{"compound": "ordered InP0.6As0.4", "space_group": "I-4m2, No. 119", "method": "DFT (PBEsol)", "shear modulus (Hill average) [GPa]": 29.82, "Young's modulus (Hill average) [GPa]": 77.08, "elastic constant C11 [GPa]": 108.7, "elastic constant C12 [GPa]": 28.32, "elastic constant C13 [GPa]": 49.00}
{"compound": "MgCdZnHgTe4", "space_group": "Aem2, No. 39", "method": "PET-MAD-S 1.6 (machine-learned potential)", "shear modulus (Hill average) [GPa]": 15.89, "Young's modulus (Hill average) [GPa]": 42.08, "highest zone-centre vibration of the computed cell [cm⁻¹]": 262.6, "energy of mixing from MgCdHg2Te4 and MgCdZn2Te4 in the Pmm2 structure [meV/atom]": -2.852, "Poisson's ratio (Hill average)": 0.325, "longitudinal speed of sound in a polycrystal [km/s]": 3.266}
{"compound": "ordered HgS0.5Se0.5", "space_group": "P3m1, No. 156", "method": "SevenNet-l3i5 (machine-learned potential)", "shear modulus (Hill average) [GPa]": 12.29, "Young's modulus (Hill average) [GPa]": 33.79, "elastic constant C11 [GPa]": 62.16, "elastic constant C12 [GPa]": 39.78, "elastic constant C13 [GPa]": 32.78, "elastic constant C33 [GPa]": 70.91}
{"compound": "Ga2AlAsSb2", "space_group": "Imm2", "method": "MACE-MPA-0 (machine-learned potential)", "shear modulus (Hill average) [GPa]": 27.04, "Young's modulus (Hill average) [GPa]": 69.31, "Poisson's ratio (Hill average)": 0.281, "Vickers hardness (empirical estimate) [GPa]": 4.084, "longitudinal speed of sound in a polycrystal [km/s]": 4.275, "transverse speed of sound in a polycrystal [km/s]": 2.358}
{"compound": "ordered Ta0.5Nb0.5N", "space_group": "Amm2, No. 38", "method": "DFT (PBE)", "shear modulus (Hill average) [GPa]": 230.5, "Young's modulus (Hill average) [GPa]": 561.2, "Poisson's ratio (Hill average)": 0.217, "longitudinal speed of sound in a polycrystal [km/s]": 7.451, "transverse speed of sound in a polycrystal [km/s]": 4.478, "elastic Debye temperature [K]": 665.1}
{"compound": "ordered Sc0.5In0.5N", "space_group": "R-3m, No. 166", "method": "PET-OMat-S (machine-learned potential)", "shear modulus (Hill average) [GPa]": 107.1, "Young's modulus (Hill average) [GPa]": 267.6, "elastic constant C11 [GPa]": 344.9, "elastic constant C12 [GPa]": 104.8, "elastic constant C13 [GPa]": 89.63, "elastic constant C33 [GPa]": 344.6}
{"compound": "BaMoAs2O8", "space_group": "C2/m, No. 12", "method": "SevenNet-l3i5 (machine-learned potential)", "shear modulus (Hill average) [GPa]": 26.12, "Young's modulus (Hill average) [GPa]": 66.75, "highest zone-centre vibration of the computed cell [cm⁻¹]": 875.2, "Poisson's ratio (Hill average)": 0.278, "longitudinal speed of sound in a polycrystal [km/s]": 4.400, "transverse speed of sound in a polycrystal [km/s]": 2.440}
{"compound": "ordered Ta0.5Nb0.5P", "space_group": "Imm2, No. 44", "method": "PET-MAD-S 1.6 (machine-learned potential)", "shear modulus (Hill average) [GPa]": 98.39, "Young's modulus (Hill average) [GPa]": 247.4, "Poisson's ratio (Hill average)": 0.258}
{"compound": "SnSi2Ge3", "space_group": "P3m1, No. 156", "method": "PET-MAD-S 1.6 (machine-learned potential)", "shear modulus (Hill average) [GPa]": 37.06, "Young's modulus (Hill average) [GPa]": 93.77, "elastic constant C11 [GPa]": 119.3, "elastic constant C12 [GPa]": 41.80, "elastic constant C13 [GPa]": 35.10, "elastic constant C33 [GPa]": 136.8}
{"compound": "Fe2TeSO8F2", "space_group": "C2, No. 5", "method": "DFT (PBEsol)", "remark": "not the ground state", "shear modulus (Hill average) [GPa]": 31.77, "Young's modulus (Hill average) [GPa]": 76.57, "highest zone-centre vibration of the computed cell [cm⁻¹]": 1067, "largest spin moment on one atom [μB]": 3.794, "energy of mixing from FeTeO4F and FeSO4F in the C2/c structure [meV/atom]": 13.09, "Poisson's ratio (Hill average)": 0.205}
{"compound": "Mg4SnGeSi2N8", "space_group": "P1, No. 1", "method": "SevenNet-0 (machine-learned potential)", "shear modulus (Hill average) [GPa]": 77.27, "Young's modulus (Hill average) [GPa]": 197.7, "highest zone-centre vibration of the computed cell [cm⁻¹]": 838.2, "energy of mixing from Mg2GeSiN4 and Mg2SnSiN4 in the P21 structure [meV/atom]": 4.456, "Poisson's ratio (Hill average)": 0.280, "longitudinal speed of sound in a polycrystal [km/s]": 7.985}
{"compound": "In2Ga3AlSb5As", "space_group": "Cm, No. 8", "method": "PET-OMat-S (machine-learned potential)", "shear modulus (Hill average) [GPa]": 24.38, "Young's modulus (Hill average) [GPa]": 61.47, "highest zone-centre vibration of the computed cell [cm⁻¹]": 304.6, "energy of mixing from In2Ga3AlAs6 and In2Ga3AlSb6 in the Cm structure [meV/atom]": 12.88}
{"compound": "ScInAl2O6", "space_group": "R3, No. 146", "method": "DFT (PBEsol)", "shear modulus (Hill average) [GPa]": 101.5, "Young's modulus (Hill average) [GPa]": 257.6, "highest zone-centre vibration of the computed cell [cm⁻¹]": 686.3, "energy of mixing from ScAlO3 and InAlO3 in the R3c structure [meV/atom]": 4.604, "Poisson's ratio (Hill average)": 0.269, "longitudinal speed of sound in a polycrystal [km/s]": 7.895}
{"compound": "zinc-blende InAs", "space_group": "F-43m", "method": "PET-OMat-S (machine-learned potential)", "shear modulus (Hill average) [GPa]": 26.13, "Young's modulus (Hill average) [GPa]": 66.55, "elastic constant C11 [GPa]": 72.17, "elastic constant C12 [GPa]": 37.38, "elastic constant C44 [GPa]": 34.32, "Poisson's ratio (Hill average)": 0.274, "lab value": "shear modulus = 28 GPa, Young's modulus = 74 GPa, C11 = 83.3 GPa (single crystal, 300 K), C12 = 45.26 GPa, C44 = 39.59 GPa (zinc blende, 300 K), Poisson's ratio = 0.3"}
{"compound": "Si3C", "space_group": "Imm2, No. 44", "method": "Tersoff (force field)", "shear modulus (Hill average) [GPa]": 89.70, "Young's modulus (Hill average) [GPa]": 223.0, "energy of mixing from Si and C in the P63/mmc structure [meV/atom]": -108.1, "Poisson's ratio (Hill average)": 0.243, "Vickers hardness (empirical estimate) [GPa]": 13.54, "longitudinal speed of sound in a polycrystal [km/s]": 9.798}
{"compound": "In2GaAlO6", "space_group": "R3, No. 146", "method": "MACE-MPA-0 (machine-learned potential)", "shear modulus (Hill average) [GPa]": 81.32, "Young's modulus (Hill average) [GPa]": 210.1, "elastic constant C11 [GPa]": 320.3, "elastic constant C12 [GPa]": 146.1, "elastic constant C13 [GPa]": 91.98, "elastic constant C33 [GPa]": 241.4}
{"compound": "Ru3Rh", "space_group": "Imm2", "method": "PET-OMat-S (machine-learned potential)", "shear modulus (Hill average) [GPa]": 158.2, "Young's modulus (Hill average) [GPa]": 400.5, "highest zone-centre vibration of the computed cell [cm⁻¹]": 252.3, "energy of mixing from Ru and Rh in the P63/mmc structure [meV/atom]": 4.306, "Poisson's ratio (Hill average)": 0.266, "longitudinal speed of sound in a polycrystal [km/s]": 6.376}
{"compound": "PbSnSTe", "space_group": "R3m, No. 160", "method": "PET-OMAD-S (machine-learned potential)", "shear modulus (Hill average) [GPa]": 22.66, "Young's modulus (Hill average) [GPa]": 58.44, "elastic constant C11 [GPa]": 75.57, "elastic constant C12 [GPa]": 26.85, "elastic constant C13 [GPa]": 38.11, "elastic constant C33 [GPa]": 59.48}
{"compound": "Cd2PI", "space_group": "P3m1, No. 156", "method": "DFT (PBEsol)", "shear modulus (Hill average) [GPa]": 7.80, "Young's modulus (Hill average) [GPa]": 21.42, "elastic constant C11 [GPa]": 66.51, "elastic constant C12 [GPa]": 36.84, "elastic constant C13 [GPa]": 9.90, "elastic constant C33 [GPa]": 34.55}
{"compound": "CoPdNi4Si12", "space_group": "Cmmm, No. 65", "method": "PET-OMat-S (machine-learned potential)", "shear modulus (Hill average) [GPa]": 41.31, "Young's modulus (Hill average) [GPa]": 113.5, "highest zone-centre vibration of the computed cell [cm⁻¹]": 400.2, "energy of mixing from CoNi2Si6 and PdNi2Si6 in the I4/mmm structure [meV/atom]": 2.406, "Poisson's ratio (Hill average)": 0.374, "longitudinal speed of sound in a polycrystal [km/s]": 6.411}
{"compound": "GaBP2", "space_group": "Pmc21, No. 26", "method": "PET-MAD-S 1.6 (machine-learned potential)", "shear modulus (Hill average) [GPa]": 85.66, "Young's modulus (Hill average) [GPa]": 205.8}
{"compound": "rock salt zirconium nitride", "method": "PET-OMat-S (machine-learned potential)", "shear modulus (Hill average) [GPa]": 129.1, "Young's modulus (Hill average) [GPa]": 328.1, "elastic constant C11 [GPa]": 485.1, "elastic constant C12 [GPa]": 115.6, "elastic constant C44 [GPa]": 101.2, "Poisson's ratio (Hill average)": 0.271, "lab value": "shear modulus = 153 GPa (rock salt, average shear modulus), Young's modulus = 510 GPa (fcc), C11 = 471 GPa (rock salt), C12 = 88 GPa (rock salt), C44 = 138 GPa (rock salt), Poisson's ratio = 0.25"}
{"compound": "ordered Si0.25Ge0.75", "space_group": "P-4m2, No. 115", "method": "PET-OMat-S (machine-learned potential)", "shear modulus (Hill average) [GPa]": 48.32, "Young's modulus (Hill average) [GPa]": 115.7, "energy of mixing from Si and Ge in the Fd-3m structure [meV/atom]": 17.07, "Poisson's ratio (Hill average)": 0.197, "longitudinal speed of sound in a polycrystal [km/s]": 5.357, "transverse speed of sound in a polycrystal [km/s]": 3.290}
{"compound": "TiW3Cu4", "space_group": "I4mm, No. 107", "method": "PET-MAD-S 1.6 (machine-learned potential)", "shear modulus (Hill average) [GPa]": 63.70, "Young's modulus (Hill average) [GPa]": 170.7, "highest zone-centre vibration of the computed cell [cm⁻¹]": 261.8, "energy of mixing from TiCu and WCu in the P4/nmm structure [meV/atom]": 21.88}
{"compound": "In5As2Sb3", "space_group": "R3m", "method": "PET-MAD-S 1.6 (machine-learned potential)", "shear modulus (Hill average) [GPa]": 21.48, "Young's modulus (Hill average) [GPa]": 56.02, "elastic constant C11 [GPa]": 80.21, "elastic constant C12 [GPa]": 31.94, "elastic constant C13 [GPa]": 29.10, "elastic constant C33 [GPa]": 87.73}
{"compound": "tin", "space_group": "I4/mmm, No. 139", "method": "DFT (r2SCAN)", "shear modulus (Hill average) [GPa]": 20.02, "Young's modulus (Hill average) [GPa]": 51.33, "elastic constant C11 [GPa]": 61.25, "elastic constant C12 [GPa]": 28.73, "elastic constant C13 [GPa]": 23.82, "elastic constant C33 [GPa]": 79.31, "lab value": "Sn (tetragonal, I41/amd): shear modulus = 20.4 GPa (polycrystal); Sn (β, I41/amd): Young's modulus = 54 GPa"}
{"compound": "CsRbCd2Br6", "space_group": "Fm-3m, No. 225", "method": "DFT (PBEsol)", "shear modulus (Hill average) [GPa]": 13.11, "Young's modulus (Hill average) [GPa]": 34.28, "highest zone-centre vibration of the computed cell [cm⁻¹]": 184.7, "Poisson's ratio (Hill average)": 0.307, "longitudinal speed of sound in a polycrystal [km/s]": 3.176, "transverse speed of sound in a polycrystal [km/s]": 1.674}
{"compound": "Bi2InSbTe6", "space_group": "Cm, No. 8", "method": "PET-OMAD-S+D3(BJ) (machine-learned potential)", "shear modulus (Hill average) [GPa]": 18.77, "Young's modulus (Hill average) [GPa]": 49.58, "Poisson's ratio (Hill average)": 0.321}
{"compound": "Ga6As2PSb3", "space_group": "P31m, No. 157", "method": "MACE-MPA-0 (machine-learned potential)", "shear modulus (Hill average) [GPa]": 29.40, "Young's modulus (Hill average) [GPa]": 75.03, "highest zone-centre vibration of the computed cell [cm⁻¹]": 331.9, "energy of mixing from Ga2AsSb and Ga2PSb in the P3m1 structure [meV/atom]": -6.344}
{"compound": "ordered In0.5Ga0.5Sb", "space_group": "Cm, No. 8", "method": "PET-OMat-S (machine-learned potential)", "shear modulus (Hill average) [GPa]": 22.15, "Young's modulus (Hill average) [GPa]": 57.01}
{"compound": "Ti3Nb2N5", "space_group": "I4/mmm, No. 139", "method": "PET-OMAD-S (machine-learned potential)", "shear modulus (Hill average) [GPa]": 150.1, "Young's modulus (Hill average) [GPa]": 381.9, "elastic constant C11 [GPa]": 474.1, "elastic constant C12 [GPa]": 252.4, "elastic constant C13 [GPa]": 130.3, "elastic constant C33 [GPa]": 544.0}
{"compound": "Pb2Sb3AsO12", "space_group": "P312, No. 149", "method": "SevenNet-l3i5 (machine-learned potential)", "shear modulus (Hill average) [GPa]": 42.61, "Young's modulus (Hill average) [GPa]": 111.2, "highest zone-centre vibration of the computed cell [cm⁻¹]": 655.9, "Poisson's ratio (Hill average)": 0.305, "longitudinal speed of sound in a polycrystal [km/s]": 4.817, "transverse speed of sound in a polycrystal [km/s]": 2.553}